Er2H2In (space group I4/mmm)
functional: HSE06
remark: 4f levels left out
computed VBM–CBM gap: 0.00 eV

OsSbTe (space group P21/c)
functional: r²SCAN's bands fitted to HSE06's (with spin-orbit coupling)
energy gap Eg of the band structure used, at the HSE06+SOC level: 1.37 eV

TiVO4 (space group C2221)
functional: PBE0
maximum local magnetic moment: 0.75 Bohr magnetons
saturation magnetisation μ_0M_s: 0.17 T
energy of the lowest non-ferromagnetic order relative to the ferromagnetic state: 7 meV per magnetic atom

In2O5V (space group Pna21)
functional: r²SCAN+U
volume per atom: 11.7 Å³/atom
measured: In2O5V (Pnma): volume 11.62 Å³/atom (diffraction)

Rh3Y (space group P63/mmc)
functional: r2SCAN
maximum zone-center phonon frequency without the nonanalytic correction: 289 cm⁻¹
min. optical phonon freq.: 34 cm⁻¹
in-phase vibration frequency of Y and its periodic replicas: 136.4 cm⁻¹

Al4Ga4Mn4Y (space group I4/mmm), wavelength: 555, thickness: 10
functional: r²SCAN, for the best-conducting or the mean polarisation
remark: above a zero of ε1 at 2.49 eV that is too damped to count
lowest plasmon energy for the electric field along the most conductive direction or averaged over directions: 16.10 eV

HfN5Y5 (space group C2/m)
functional: r2SCAN
r2SCAN electron-phonon resistivity at 300 K in the lowest-resistivity direction: 31.36 μΩ·cm

Mg3Se4Zn (space group Pmn21), temperature: 900, bands: hse06, doping: 19
functional: Boltzmann transport at a constant relaxation time (r²SCAN's bands fitted to HSE06's, with spin-orbit coupling)
thermopower at n = 10¹⁹ cm⁻³ and T = 900 K within the constant scattering time approximation: -236 μV K⁻¹
m*_cond (10¹⁹ electrons/cm³, 900 K): 0.22 m_e
Nv*K* (n-type, 10¹⁹ cm⁻³, 900 K): 0.9
maximum n-type power factor at 900 K (τ = 10 fs): 8.8 μW/(cm K²)
best-axis power factor S²σ at optimal electron doping at 900 K for a relaxation time of 10 fs: 9.0 μW/(cm K²)
peak σS² along the most favorable axis relative to σS² along the least favorable axis at equal n-type doping (900 K): 1.1